DFT-PBE gives Rb2MnTe2 (rubidium manganese telluride) [Ibam] (at 4 GPa) a largest spin moment on one atom of 4.758 μB.
DFT-PBE gives ErNbO4 (erbium niobium oxide) [Cmmm] a largest spin moment on one atom of 2.872 μB.
PW91+U predicts that rutile-type CoF2 (+1.6% biaxial strain in the (001) plane) has a largest spin moment on one atom of 2.745 μB. Experiment gives unstrained CoF2 (P42/mnm) an ordered moment of 2.57 μB (for Co, at a low temperature).
DFT-PBE predicts that ZrMn4Al8 [I4/mmm] has a largest spin moment on one atom of 1.330 μB.
PBE+U predicts that Eu3ReC7 (europium rhenium carbide) [Cmcm] has a largest spin moment on one atom of 6.730 μB.
DFT-PBEsol predicts that CaMn2As2 (calcium manganese arsenide) [P-3m1] (-1% biaxial strain in the (0001) plane) has a largest spin moment on one atom of 3.436 μB.
DFT-r2SCAN gives La3YV4O16 (lanthanum yttrium vanadium oxide) [C222] a largest spin moment on one atom of 0.000 μB.
DFT (LDA) predicts that CdCl2-type NiCl2 (-1.5% biaxial strain in the (0001) plane) has a largest spin moment on one atom of 1.368 μB, an energy relative to the unstrained cell of 3.551 meV/atom and a mean in-plane stress, positive in tension of -2.173 GPa. In the lab, unstrained NiCl2 (R-3m) shows an ordered moment of 2.11 μB (for Ni).
DFT-PBE predicts that ordered CaMnSi0.5Ge1.5 [Immm] has a largest spin moment on one atom of 2.910 μB.
PBE+U gives GdIr4Ge12 (gadolinium iridium germanide) [Im-3] a largest spin moment on one atom of 6.910 μB.
DFT-PBE predicts that Hf2TiVO8 (hafnium titanium vanadium oxide) [C2/m] (-2.4% biaxial strain in the (001) plane) has a largest spin moment on one atom of 0.773 μB.
PBE+U gives GdTlO2 [Pnma] a largest spin moment on one atom of 6.840 μB.
DFT-PBE gives a sheet of CdMnCl4 a largest spin moment on one atom of 4.469 μB.
mBJ predicts that Cu2TiSnO6 [R3] has a largest spin moment on one atom of 0.809 μB.
DFT-r2SCAN predicts that Ni2CaB2O7 [R-3c] has a largest spin moment on one atom of 1.850 μB.
DFT (LDA) gives Cu2CoSnS4 (copper cobalt tin sulfide) [Fmm2] a largest spin moment on one atom of 1.706 μB.
rev-vdW-DF2 gives α-TiCl3 a largest spin moment on one atom of 0.834 μB.
DFT-PBE gives ilmenite-type NiMnO3 (+4.5% uniaxial strain along [1-100]) (remark: not the ground state) a largest spin moment on one atom of 2.931 μB, an energy relative to the unstrained cell of 13.45 meV/atom and a uniaxial stress, positive in tension of 10.07 GPa. Experiment gives unstrained NiMnO3 (R-3) an ordered moment of 2.2 μB (for Mn, neutron diffraction).
PBE+U predicts that MgTl2CrF7 (magnesium thallium chromium fluoride) [Ima2] has a largest spin moment on one atom of 2.910 μB.
DFT-PBE predicts that Co2Ag2AlAs (cobalt silver aluminum arsenide) [P3m1] (+4.5% uniaxial strain along [0001], other dimensions held) (remark: doubtful) has a largest spin moment on one atom of 0.000 μB.
DFT-r2SCAN predicts that Cs2MnO2 [Ibam] has a largest spin moment on one atom of 4.290 μB.
DFT-r2SCAN gives CdMnHf2O6 [Pmc21] a largest spin moment on one atom of 4.540 μB.
PBE+U gives Ba2MnInF9 (barium manganese indium fluoride) [P2_1] a largest spin moment on one atom of 4.660 μB.
PBEsol+U gives CoNi2WO6 [R3] (at 2 GPa) a largest spin moment on one atom of 2.643 μB.